First-principles data

Experiment gives MoSSe (P3m1) an optical gap of 1.68 eV (film, 1 layer, photoluminescence). With HSE06@PBE, we obtain for a free-standing 2D crystal of MoSSe [Pnma, orthorhombic] (thickness of 2 layers) a calculated band gap of 1.73 eV.